Simulation summary

formula  symmetry  system  expt.  theory  remark  magnetic moment [μB/atom]
Co2Pt  Cmcm  -3.6% uniaxial strain along [100], other dimensions held  -  hybrid DFT (HSE06)  -  1.5
FeNi  Pm-3m  on the lattice of FePd  unstrained Fe0.5Ni0.5 (alloy, Fm-3m): saturation moment per atom 1.65 μB (magnetisation)  WC  -  1.9
Hf2SnV2Se10  P-3m1  -  -  DFT (LDA)  -  0.1
EuPd  Cmcm  -  -  DFT (r2SCAN)  -  3.5
Ni2MnFe  Pmmm  -  -  mBEEF  -  1.9
SrCuMg2F8  Cmmm  -  -  DFT (r2SCAN)  -  0.1
Na2MnF6  P-31m  spins alternating (11-20) planes  -  hybrid DFT (HSE06)  -  0.0
YFeCd5  P4/mmm  +1.6% biaxial strain in the (110) plane  -  hybrid DFT (HSE06)  not the ground state  0.0
YTiF6  Fm-3m  -1% biaxial strain in the (110) plane  -  DFT (r2SCAN)  -  0.1
cubic Mn3Ga  Fm-3m  +3% biaxial strain in the (111) plane  Mn3Ga (cubic D0_3, Fm-3m): saturation moment per atom 0.133 μB (film, 300 K, on V-buffered MgO, possible atomic disorder)  r2SCAN-L  -  0.0
Fr2CuCl5  P4/mmm  -  -  mBEEF  -  0.2
Fe5Si7  I4mm  -3% biaxial strain in the (001) plane, other dimensions held  -  DFT (r2SCAN)  -  0.4
Cu3Co4Ni5  Pmm2  at 15 GPa  -  DFT (r2SCAN)  -  0.9
Mg3HfTi2Ag6  Cmmm  +2% uniaxial strain along [100], other dimensions held  -  DFT (r2SCAN)  -  0.3
Co2Pd2Cu  I4mm  -  -  hybrid DFT (HSE06)  -  0.9
Ca2MgRhO6  R-3  on the lattice of Sr2MgRhO6  -  v2-sregTM  -  0.3